DFT results

Q: What does PBEsol give for Cd₂Ta₂O₇ (cadmium tantalum oxide) in Fd3̄m?
A: The lattice parameter a is 10.39 Å, the mass density is 8.266 g/cm³ and the mean nearest-neighbour distance is 2.046 Å.
In the lab, it shows a = 10.376 Å (cubic, romeite type).

Task: estimate the PBE result for Sc3PbC in Pm-3m (+1.5% biaxial strain in the (001) plane).
Answer: average volume per atom 19 Å³ per atom

Q: What does PBE give for Br₂MoN₂Te in P6̄m2?
A: The formation enthalpy is 0.3 eV per atom.

Q: What does PBE+U give for NaMn₅F₁₂ (sodium manganese fluoride) in Cmmm?
A: The average volume per atom is 14 Å³ per atom.

Q: What does PET-MAD-S 1.6 (machine-learned potential) give for Li₃AuBr₄ (lithium gold bromide) in I4/mmm?
A: The lowest zone-center optical phonon frequency (negative if imaginary) is -43.57 cm⁻¹.

Q: What does HSE06@PBE give for an isolated sheet of PbSnS₂ (lead tin sulfide) (+1.5% biaxial strain in its plane)?
A: The calculated band-gap energy is 2.0 eV.

Q: What does r2SCAN give for CuO₆Pb₂Te in I4/m (+1% biaxial strain in the (001) plane)?
A: The hole conductivity effective mass (directional harmonic mean) is 1.383 mₑ, the maximum spin magnetic moment on a single atom is 0.688 Bohr magnetons, the E_strain is 1.540 meV/atom and the average in-plane stress (tensile positive) is 1.893 GPa.

Q: What does PBEsol give for HfZr₂O₆ (hafnium zirconium oxide) in I4/mmm (at 6 GPa)?
A: The me* is 0.78 mₑ.

Task: estimate the rev-vdW-DF2 result for MnNiP2S6 in C2 (-2.4% biaxial strain in the (001) plane).
Answer: average volume per atom 18 Å³ per atom

Q: What does PBEsol0 give for Sc₃In₂N₅ (scandium indium nitride) in I4/mmm (remark: doubtful: the step to a band edge, which was taken from another method's bands, may not hold here)?
A: The calculated lowest direct bandgap is 2.007 eV.

Task: estimate the LDA result for CO₆Si₂ in C2 (at 4 GPa).
Answer: average volume per atom 10 Å³ per atom

Q: What does PBE give for Ge₄Pb₂SiSn in Amm2 (+1.5% biaxial strain in the (010) plane, other dimensions held) (remark: doubtful: the average over energy may be far from the value at the Fermi level itself, and can even change the other way)?
A: The density of electronic states g(E) within roughly 0.2 eV on either side of the Fermi level is 0.141 states/eV per atom.

Q: What does GFN1-xTB (tight binding) give for rock-salt AgCl (-1% biaxial strain in the (111) plane)?
A: The E_strain is 0.187 meV/atom and the average in-plane stress (tensile positive) is -0.142 GPa.

Task: estimate the HSE06@PBE result for Y₂CaSe₄ (yttrium calcium selenide) in Fd3̄m.
Answer: calculated band-gap energy 3.1 eV

Q: What does HSE06@PBE give for O₄SiSn in P6₃?
A: The calculated lowest direct bandgap is 4.827 eV.

Q: What does PBE give for LiLaTi2O6 in P4/mmm?
A: The average volume per atom is 12 Å³ per atom.

Task: estimate the RPBE result for fcc Pd (+1% uniaxial strain along [111], other dimensions held).
Answer: calculated band-gap energy 0.0 eV
Experimentally, unstrained Pd (Fm-3m) has a band gap of 0 eV (a metal, no gap).

Q: What does SCAN give for FePt₂Ni intermetallic in P2/m?
A: The density of electronic states g(E) within roughly 0.2 eV on either side of the Fermi level is 0.629 states/eV per atom, the Fermi-surface average of vF is 4.713 10⁵ m/s, the near-EF spin polarization is -46.73 % and the maximum spin magnetic moment on a single atom is 3.244 Bohr magnetons.

Task: estimate the PBEsol result for N₂SbTh₂ in I4/mmm (-3% biaxial strain in the (001) plane, other dimensions held).
Answer: lowest zone-center optical phonon frequency (negative if imaginary) 84.92 cm⁻¹

Q: What does HSE06@PBE give for BrO₂Ta in P4/mmm?
A: The calculated lowest direct bandgap is 3.550 eV.

Task: estimate the revPBE result for AgInSn in Cm (+1% biaxial strain in the (010) plane).
Answer: density of electronic states g(E) within roughly 0.2 eV on either side of the Fermi level 0.443 states/eV per atom

Task: estimate the r2SCAN result for Zr₃N (zirconium nitride) in R3̄c (-1.5% biaxial strain in the (0001) plane).
Answer: average volume per atom 18 Å³ per atom

Task: estimate the PBEsol result for O₆Pb₂SbSc in P4/mmm (-2% uniaxial strain along [110]).
Answer: mean strain normal to the load axis 0.512 %

Q: What does PBEsol give for NaCl-type CHf?
A: The average volume per atom is 12 Å³ per atom.

Task: estimate the PBE+D3 result for CuBiO₂ (copper bismuth oxide) in P3m1 (at 4 GPa) (remark: doubtful).
Answer: me* 0.55 mₑ

Task: estimate the PBEsol result for TlKPb2I6 in P4/mmm.
Answer: mass density 4.915 g/cm³, mean nearest-neighbour distance 3.342 Å, lattice parameter a 6.201 Å, c lattice constant 12.47 Å and Tl-site bond length averaged over the 12 nearest neighbours 4.251 Å

Q: What does r2SCAN give for InGaAlSb₃ (indium gallium aluminum antimonide) in P3m1?
A: The incompressibility is 51 GPa.

Q: What does PBEsol give for MgZn₂O₃ (magnesium zinc oxide) in Cm?
A: The Mg-site bond length averaged over the 4 nearest neighbours is 1.968 Å.

Task: estimate the PBE result for ScSbSeTe2 in Imm2.
Answer: density of electronic states g(E) within roughly 0.2 eV on either side of the Fermi level 0.692 states/eV per atom

Task: estimate the GW (G₀W₀@PBEsol) result for GeO₂Pb in P4mm.
Answer: calculated lowest direct bandgap 2.210 eV

Q: What does PBEsol give for Ge₂SiSn in P3m1?
A: The formation enthalpy is 0.1 eV per atom.

Task: estimate the PBE result for double perovskite MgO₆Sr₂W in I4/m (at 5 GPa) (remark: without LO-TO splitting).
Answer: highest phonon wavenumber at q = 0 (without LO–TO splitting) 841 cm⁻¹
Measurements on MgO6Sr2W (I4/m) at ambient pressure find a highest zone-centre phonon of 857 cm⁻¹ (powder, Raman).